rev-vdW-DF2 gives orthorhombic SnZnO2 in Cmc21 a density of 6.513 g/cm³, a mean distance to the nearest neighbour of 2.040 Å, a lattice constant a of 4.424 Å, a lattice constant b of 5.018 Å, a lattice constant c of 9.926 Å and a mean distance from the Zn site to its 2 nearest neighbours of 2.036 Å.

GGA-PBE gives hexagonal Li6BSi2 in P-62m a density of 1.516 g/cm³, a mean distance to the nearest neighbour of 2.472 Å, a lattice constant a of 7.349 Å, a lattice constant c of 2.544 Å and a mean distance from the Li site to its first shell of neighbours of 2.617 Å.

GGA-PBE predicts that monoclinic SnSe2O6 in P21/c has a density of 4.284 g/cm³, a mean distance to the nearest neighbour of 1.767 Å, a lattice constant a of 4.924 Å, a lattice constant b of 8.728 Å, a lattice constant c of 7.299 Å and a β of the conventional cell of 112.9 °. In experiments on SnSe2O6 (P21/c), the density is 4.68 g/cm³ (β, monoclinic, single crystal, calculated from X-ray cell) and a = 4.784, b = 8.529, c = 6.943 Å (single crystal, single-crystal X-ray diffraction, on the paper's own axes).

r²SCAN gives tetragonal Zr3Si in P42/n a density of 6.057 g/cm³, a mean distance to the nearest neighbour of 2.769 Å, a lattice constant a of 11.03 Å, a lattice constant c of 5.443 Å and a mean distance from the Zr site to its first shell of neighbours of 3.180 Å. Experiment gives Zr3Si (P42/n) a = 11.01, c = 5.45 Å.